DFT results

| formula | symmetry | system | theory | remark | result | expt. |
|---|---|---|---|---|---|---|
| InGa3Te4 | P3m1, no. 156 | - | PBE+D3(BJ) | - | elastic constant C44 10.35 GPa; isotropic Poisson ratio (VRH) 0.242 | - |
| GaB5N6 | P-62m, no. 189 | -2.4% equibiaxial strain in (11-20), other strain components zero | GFN1-xTB (tight binding) | doubtful: it relaxed to a cell whose proportions differ from the given one's by over 8% | average electron effective mass 1.20 m_e | - |
| Pb2ZrSiO6 | Amm2, no. 38 | - | MACE-MPA-0 (machine-learned potential) | without LO-TO splitting | highest Γ-point phonon frequency 857 cm-1 | - |
| TaNbP2 | Imm2, no. 44 | -2% (001) biaxial strain | PET-MAD-S 1.6 (machine-learned potential) | - | cell volume per atom 15.5 Å³ per atom | - |
| V2CSi | R-3m | - | DFT-PBEsol | - | N(E) within ~0.2 eV of EF 0.959 states/eV per atom; mean magnitude of the group velocity on the Fermi surface 2.877 10⁵ m/s | - |
| Ti2AlCu | P4mm, no. 99 | - | PET-OMat-S (machine-learned potential) | - | K0 115 GPa | - |
| In2GaTe2Se | Immm, no. 71 | P = 3 GPa | DFT-PBEsol | - | cell volume per atom 25.0 Å³ per atom | - |
| Ga3YN4 | P3m1, no. 156 | - | SevenNet-0+D3(BJ) (machine-learned potential) | - | cell volume per atom 13.1 Å³ per atom | - |
| GeSi3 | Fmm2 | -1.5% uniaxial strain along [001], other dimensions held | SevenNet-l3i5 (machine-learned potential) | without LO-TO splitting | highest Γ-point phonon frequency 437 cm-1 | Si0.75Ge0.25 (diamond-type random alloy, Fd-3m): highest zone-centre phonon 502 cm⁻¹ (film, 300 K, Raman scattering) |
| HfRhGe | P-62m, no. 189 | P = 6 GPa | DFT-r2SCAN | - | N(E) within ~0.2 eV of EF 0.563 states/eV per atom | - |
| AlGa5N6 | P31m, no. 157 | - | SevenNet-l3i5 (machine-learned potential) | - | enthalpy of formation -0.67 eV per atom | - |
| Zn2ScAl3O8 | Cm, no. 8 | - | DFT-PBE | - | calculated Eg^dir 2.791 eV | - |
| WMoS2Se2 | - | freestanding sheet, in-plane εxx = εyy = +1.5% | DFT-PBE | - | average distance from each atom to its closest neighbor 2.469 Å; out-of-plane distance between the outermost atoms 3.344 Å; shortest bond length from S to its first coordination sphere 2.428 Å; longest S bond length in the first coordination shell 2.433 Å | - |
| Zr2Al3C4 | P63/mmc | - | DFT-PBE | - | enthalpy of formation -0.53 eV per atom | - |
| Ti2C | Fd-3m | -3% biaxial strain in the (001) plane, other dimensions held | DFT-PBE | - | calculated Eg 0.00 eV | - |
| GaSc5N6 | P-6m2, no. 187 | uniaxial strain ∥ [0001]: +3%, transverse dimensions constant | DFT-HSE06 | - | calculated Eg^dir 2.245 eV | - |
| Pb2AlTaO6 | P4/mmm | - | DFT-PBE | - | orientationally averaged effective hole mass (harmonic average) 0.504 m_e | - |
| GeTa4C4Sn | P3m1, no. 156 | - | DFT (LDA) | - | calculated Eg 0.00 eV | - |
| SnCu3O4 | P2/m, no. 10 | P = 1.5 GPa | PET-OMat-S (machine-learned potential) | - | cell volume per atom 12.6 Å³ per atom | - |
| ideal beta-cristobalite germania | Fd-3m, no. 227 | - | DFT-PBEsol | - | density ρ 2.779 g/cm3; average distance from each atom to its closest neighbor 1.719 Å; cell length a 7.938 Å; average of the 4 shortest interatomic distances from the Ge site 1.719 Å | GeO2 (phase not stated): density 4.25 g/cm³ |
| VPtTe4 | P2/m, no. 10 | - | r2SCAN+rVV10 | - | net magnetization 0.30 Bohr magnetons per atom | - |
| Ba2ZrSnO6 | Fm-3m | - | DFT-PBE | - | cell volume per atom 14.9 Å³ per atom | - |
| lithium aluminum telluride (LiAlTe2) | R3m, no. 160 | - | PBE+D3(BJ) | - | elastic constant C13 17.06 GPa; elastic constant C33 51.38 GPa; elastic constant C44 12.34 GPa | - |
| TiPtS2Se2 | P3m1, no. 156 | at the lattice parameters of ZrPtS2Se2 | PBE+D3(BJ) | - | average distance from each atom to its closest neighbor 2.501 Å; average of the 6 shortest interatomic distances from the Ti site 2.491 Å | - |